Simulation summary

Crystal & Space group & System & experiment & Functional & Remark & Result \\
\hline
In8N5P3 & P3m1 & +3% biaxial strain in the (0001) plane & - & PET-OMat-S+D3(BJ) (machine-learned potential) & - & cell volume per atom 19.7 Å^3/atom \\
Ag2Nb2O3Se3 & R3, #146 & at 16 GPa & - & TPSS & doubtful & electronic density of states near the Fermi level (within about 0.2 eV) 0.269 states/eV per atom \\
half-Heusler ScPdSb & - & - & - & DFT-LDA & - & incompressibility 120 GPa \\
Mg2CdWTe6 & Fm-3m, #225 & - & - & DFT-LDA & - & calculated bandgap energy 0.00 eV \\
alpha-quartz silicon(IV) oxide & P3221, #154 & -1.2% biaxial strain in the (0001) plane & unstrained SiO2 (P3221): highest zone-centre phonon 1157 cm⁻¹ (1.5 K, infrared reflectivity fit) & DFT (PBE) & without LO-TO splitting & highest Γ-point phonon frequency 1134 cm^-1 \\
beta-lithium metagallate & - & -0.5% uniaxial strain along [010] & - & DFT (PBEsol) & - & orientationally averaged effective hole mass (harmonic average) 1.066 mₑ; E_strained − E_unstrained 0.125 meV/atom; σ_uniaxial (tensile > 0) -0.518 GPa \\
MgCl2 (anhydrous magnesium chloride) & P42/mnm, #136 & -1% biaxial strain in the (001) plane & unstrained MgCl2 (P-3m1): volume 22.68 Å³/atom (diffraction) & SCAN & - & cell volume per atom 21.3 Å^3/atom \\
CdS (cadmium monosulfide) & P63mc, #186 & -0.5% biaxial strain in the (10-10) plane & - & Stillinger-Weber (force field) & - & E_strained − E_unstrained 0.515 meV/atom; average in-plane normal stress (+ tensile, − compressive) -0.676 GPa \\
SnC2Si9 & P3, #143 & +2% biaxial strain in the (0001) plane & - & GLLB-SC & - & CBM effective mass 0.31 mₑ \\
Ga2PAs & P-4m2, #115 & +0.5% biaxial strain in the (100) plane & - & DFT (PBEsol) & doubtful & static dielectric constant 14.2 \\
Ni3In2Sb2 & Cm, #8 & - & - & DFT (PBE) & - & electronic density of states near the Fermi level (within about 0.2 eV) 0.463 states/eV per atom \\
Ag2Se (disilver selenide) & Fm-3m, #225 & +2.4% biaxial strain in the (001) plane & unstrained Ag2Se (P212121): volume 19.86 Å³/atom (290 K, diffraction) & PET-OMAD-S (machine-learned potential) & - & cell volume per atom 20.7 Å^3/atom \\
zinc-blende cadmium(II) telluride & F-43m, #216 & +3% shear strain between [110] and [001] & - & DFT-LDA & - & E_strained − E_unstrained 1.993 meV/atom; shear stress σs 0.634 GPa \\
PbCdS2 & Cm, #8 & - & - & r2SCAN+rVV10 & - & cell volume per atom 23.7 Å^3/atom \\
FeOCl (iron(III) oxychloride) & P2/c, #13 & -1% uniaxial strain along [100] & - & rev-vdW-DF2 & - & first-shell Cl bond distance (max.) 2.344 angstrom; mean transverse strain ε_trans 0.337 % \\
TiWAl2 & Pmmm, #47 & - & - & DFT (PBE) & - & calculated bandgap energy 0.00 eV \\
TaNb2MoC3 & R3m, #160 & - & - & BLYP & doubtful: it includes the strain energy of another functional's geometry & ΔHf -0.55 eV per atom \\
MgSnBi2 & R3m, #160 & - & - & r2SCAN meta-GGA & - & cell volume per atom 37.3 Å^3/atom \\
3R-NbS2 & R3m & +1.5% shear strain between [0001] and [11-20] & - & PBE+D3(BJ) & - & mean NN distance 2.463 angstrom; minimum first-shell distance around Nb 2.461 angstrom; first-shell Nb bond distance (max.) 2.470 angstrom \\
Al5C3N & P63/mmc, #194 & - & - & DFT (PBE) & - & orientationally averaged effective hole mass (harmonic average) 0.692 mₑ \\
Cu3CSe & Pmmm, #47 & +1% uniaxial strain along [100] & - & DFT (PBE) & - & first-shell Cu bond distance (max.) 2.002 angstrom; mean transverse strain ε_trans -0.266 % \\
KBiO2 & R-3m, #166 & at 2.5 GPa & - & PBE+D3 & doubtful & orientationally averaged effective hole mass (harmonic average) 2.232 mₑ \\
cubic perovskite rubidium triiodoplumbate & - & - & - & DFT (PBE) & - & orientationally averaged effective hole mass (harmonic average) 0.152 mₑ \\
K2WO4 (potassium orthotungstate) & C2/m, #12 & +0.8% biaxial strain in the (001) plane & - & DFT (PBE) & - & calculated Eg^dir 4.854 eV \\